DFT results

We ran r2SCAN0 on monoclinic GaAl₃PAs₃ (Cm) (-1.5% biaxial strain in (010), no Poisson relaxation) and found that its theoretical Eg (direct) is 3.287 eV.

We ran r²SCAN on Mg5SSe3Te (R3m) and found that its volume per atom is 27 Å³/atom.

When rhombohedral In₄AlP₅ (R3m) (keeping the In₄AlAs₅ lattice) is calculated with r²SCAN, the nearest-neighbor distance averaged over all atoms is 2.578 angstrom and the avg. NN distance at the P site (4 neighbors) is 2.609 angstrom.

We ran GGA-PBEsol on orthorhombic BaCaCdSe₃ (Cmcm) and found that its volume per atom is 28 Å³/atom.

We ran GGA-PBEsol on tetragonal CaYS₂ (P4/mmm) and found that its theoretical bandgap energy is 0.0 eV.

When Ti4NbCo (P4/mmm) (+4.5% shear strain between [001] and [100]) is calculated with HSE, the average DOS within approximately ±0.2 eV of the Fermi level is 0.760 states/eV per atom, the spin polarization around the Fermi energy is -7.35 %, the maximum atom-resolved spin moment is 1.683 Bohr magnetons, the ΔE vs. the undeformed cell is 7.669 meV/atom and the τ is 3.234 GPa.

In the lab, unstrained InP (cubic (-43m), F-43m) shows a band gap of 1.35 eV. When zinc-blende InP (F-43m) (-0.75% (110) biaxial strain) is calculated with TM, the theoretical Eg (direct) is 0.878 eV.

When monoclinic Y₄In₃GaSe₂ (Pm) (uniaxial [010] strain of +2.4%) is calculated with r²SCAN, the average DOS within approximately ±0.2 eV of the Fermi level is 0.215 states/eV per atom, the ΔE vs. the undeformed cell is 4.410 meV/atom and the uniaxial stress σ (positive in tension) is 2.378 GPa.

We ran r²SCAN on rhombohedral CaYSe₂ (R-3m) and found that its formation energy from the elements is -2.2 eV atom⁻¹.

We ran r²SCAN on triclinic Li₂TaNbO₆ (P1) and found that its formation energy from the elements is -2.8 eV atom⁻¹.

Experiment gives Si (P63/mmc) a highest zone-centre phonon of 516 cm⁻¹ (4-layer polytype, powder, Raman at room temperature). We ran r²SCAN on hexagonal diamond Si (remark: without LO-TO splitting) and found that its top zone-centre optical mode is 514 cm⁻¹.

Measurements on AlSb (F-43m) find a band gap of 1.6 eV (sphalerite, 298 K). We ran DD-PBE0 on cubic AlSb (F-43m) and found that its theoretical bandgap energy is 1.7 eV.

When trigonal V₅Mo (P-3m1) (+2.4% (0001) biaxial strain) is calculated with r²SCAN, the average DOS within approximately ±0.2 eV of the Fermi level is 1.320 states/eV per atom and the avg. in-plane stress (+ = tension) is 2.317 GPa.

We ran GGA-PBEsol on monoclinic CdSnSiO₅ (C2/c) (uniaxial [001] strain of -1.6%) and found that its relative permittivity εr (electronic contribution, averaged over directions) is 3.852 and its long-wavelength index of refraction (isotropic average) is 1.963.

When monoclinic CaPbCdO₂ICl (Cm) is calculated with GGA-PBEsol, the theoretical bandgap energy is 2.9 eV.

When monoclinic Ti₃Co₆Ni₂Pt (C2/m) is calculated with MACE-MPA-0 (machine-learned potential), the bulk modulus B0 is 213 GPa.

In experiments on Rb2PtCl6 (Fm-3m), the volume is 26.82 Å³/atom (diffraction). We ran LDA on vacancy-ordered double perovskite Rb₂PtCl₆ and found that its volume per atom is 24 Å³/atom.

When trigonal HfSSe (P3m1) (+1% (0001) biaxial strain) is calculated with rVV10, the ΔE vs. the undeformed cell is 2.153 meV/atom and the avg. in-plane stress (+ = tension) is 1.401 GPa.

We ran GGA-PBEsol on tetragonal Rb₂HgO₂ (I4/mmm) (-1% (110) biaxial strain) and found that its lowest ω_opt(Γ) (< 0 if imaginary) is 57.63 cm⁻¹, its κl,avg (300 K) is 2.089 W m-1 K-1, its phonon thermal conductivity κph in the plane normal to c at 300 K is 1.653 W m-1 K-1, its c-axis κ_lat at 300 K is 2.961 W m-1 K-1 and its isotropic average of the lattice thermal conductivity tensor at 300 K in the absence of isotopic disorder is 2.097 W m-1 K-1.

When Ca2Sc2O5 (C2/m) is calculated with r2SCAN+D3(BJ), the electron effective mass is 0.87 mₑ.

We ran HSE on TaNbMo8 (Cmmm) and found that its volume per atom is 16 Å³/atom.

When Cu2CrS4 (I-42m) (at 2 GPa) is calculated with r2SCAN+rVV10, the volume change is -5.401 %.

When trigonal RbK₃Na₂P₂ (P3m1) is calculated with r2SCAN+SOC, the hole eff. mass (directional harmonic avg.) is 1.220 mₑ.

When tetragonal Co₂HfGa (P4/mmm) (+1.5% (001) biaxial strain) is calculated with HSE, the average DOS within approximately ±0.2 eV of the Fermi level is 0.380 states/eV per atom, the Fermi-surface average of vF is 4.492 10⁵ m/s and the avg. in-plane stress (+ = tension) is 4.668 GPa.